{"compound": "AuNiSn2", "space_group": "P-3m1", "system": "on the lattice of PdNiSn2", "method": "PBE", "avg. NN distance r_NN [Å]": 2.618, "⟨d⟩ from the Au site to its 8 NNs [Å]": 2.772}
{"compound": "cubic perovskite rubidium cadmium chloride", "method": "r2SCAN0", "calculated smallest valence-to-conduction band gap at the same k-point [eV]": 4.959}
{"compound": "trigonal tellurium", "system": "(0001) in-plane biaxial strain of +3.6%", "method": "PBE+D3(BJ)", "remark": "without LO-TO splitting", "highest-frequency Γ mode without LO–TO splitting [cm⁻¹]": 131, "experiment": "unstrained Te (P3221): highest zone-centre phonon = 141 cm⁻¹ (Raman at room temperature)"}
{"compound": "infinite-layer CaCuO₂", "method": "MACE-MPA-0 (machine-learned potential)", "E_f [eV/atom]": -1.92}
{"compound": "orthorhombic O₁₀Ta₃V", "space_group": "Amm2", "system": "under biaxial strain of +2.25% in the (100) plane, other dimensions fixed", "method": "PET-MAD-S 1.6 (machine-learned potential)", "E_strain [meV per atom]": 11.80, "average in-plane stress (σ_xx + σ_yy)/2 (tensile > 0) [GPa]": 4.970}
{"compound": "rhombohedral Hf₂MgO₆Zn", "space_group": "R3", "method": "PBEsol", "lowest zone-centre optic mode frequency (negative when imaginary) [cm⁻¹]": 115.3}
{"compound": "1T-tantalum diselenide", "system": "under biaxial strain of -2.25% in the (0001) plane, other dimensions fixed", "method": "r2SCAN+rVV10", "remark": "without LO-TO splitting", "highest-frequency Γ mode without LO–TO splitting [cm⁻¹]": 277}
{"compound": "tetragonal N₄PbSi₂", "space_group": "I-42d", "method": "GFN1-xTB (tight binding)", "average electron effective mass [m₀]": 0.56}
{"compound": "Co2Ni2Cu4Al7", "space_group": "P3m1", "system": "-3.6% biaxial strain in the (0001) plane", "method": "PBE", "total magnetic moment per atom [Bohr magnetons per atom]": 0.21}
{"compound": "rhombohedral ordered ZnSe₀.₄Te₀.₆", "space_group": "R3m", "system": "(0001) in-plane biaxial strain of -1.2%", "method": "MACE-MPA-0 (machine-learned potential)", "volume [Å3/atom]": 27.0}
{"compound": "tetragonal Ge₃Si₂Sn", "space_group": "I-4m2", "system": "under +1.2% shear between [100] and [001]", "method": "HSE06", "remark": "doubtful: it includes the strain energy of another functional's geometry", "E_strain [meV per atom]": 0.645}
{"compound": "rhombohedral Pb₃SnTe₄", "space_group": "R3m", "method": "PET-OMat-S (machine-learned potential)", "lowest zone-centre optic mode frequency (negative when imaginary) [cm⁻¹]": 22.66}
{"compound": "Hf2NbTi3C6", "space_group": "C2/m", "method": "r2SCAN", "volume [Å3/atom]": 11.1}
{"compound": "orthorhombic C₃Nb₂Ta", "space_group": "Immm", "method": "PBE", "volume [Å3/atom]": 11.2}
{"compound": "monoclinic Ni₃RuSi₄", "space_group": "Pm", "method": "PBEsol", "⟨d⟩ from the Ru site to its 6 NNs [Å]": 2.400}
{"compound": "In₂STe₂", "system": "2D form", "method": "PBE+D3(BJ)", "lowest zone-centre optic mode frequency (negative when imaginary) [cm⁻¹]": 14.75}
{"compound": "rhombohedral iron palladium", "space_group": "R-3m", "system": "antiferromagnetic order between adjacent (10-11) planes", "method": "PBE", "total magnetic moment per atom [Bohr magnetons per atom]": 0.00, "experiment": "Fe0.5Pd0.5 (alloy, Fm-3m): saturation moment per atom = 1.586 μB"}
{"compound": "orthorhombic ordered Na₀.₂₅Li₀.₇₅H", "space_group": "Pmmm", "system": "under biaxial strain of +1.5% in the (100) plane, other dimensions fixed", "method": "mBJ", "remark": "doubtful", "direction-averaged hole mass m_h (harmonic mean) [m₀]": 1.642}
{"compound": "hexagonal Ti₇V", "space_group": "P-6m2", "system": "(0001) in-plane biaxial strain of +1%", "method": "GFN1-xTB (tight binding)", "volume [Å3/atom]": 17.6}
{"compound": "RuCoPtNi", "space_group": "Pmm2", "system": "on the lattice of FeCoPtNi", "method": "PBEsol", "avg. NN distance r_NN [Å]": 2.503, "⟨d⟩ from the Ru site to its 12 NNs [Å]": 2.544}
{"compound": "Al2SeTe2", "space_group": "R-3m", "method": "PBE+D3(BJ)", "density [g/cm^3]": 5.233, "avg. NN distance r_NN [Å]": 2.691, "lattice parameter a [Å]": 3.850, "c-axis lattice parameter [Å]": 28.78, "⟨d⟩ from the Al site to its 6 NNs [Å]": 2.730}
{"compound": "cubic Ga₄N₃P", "space_group": "P-43m", "method": "PBEsol", "Hill shear modulus [GPa]": 80.83, "VRH Young's modulus [GPa]": 204.9, "elastic stiffness c11 [GPa]": 216.9, "elastic stiffness c12 [GPa]": 111.8, "elastic stiffness c44 [GPa]": 107.9, "ν_VRH": 0.268}
{"compound": "LiNbO3-type lithium tantalate", "system": "+1.6% [0001] uniaxial strain, lateral dimensions fixed", "method": "PBEsol", "avg. NN distance r_NN [Å]": 1.944, "min. Li–1NN distance [Å]": 2.059, "longest Li–X distance (X = first-shell neighbor) [Å]": 2.284}
{"compound": "trigonal CdHgSTe", "space_group": "P3m1", "system": "(0001) in-plane biaxial strain of -1.5%", "method": "vdW-DF-C09", "volume [Å3/atom]": 29.5}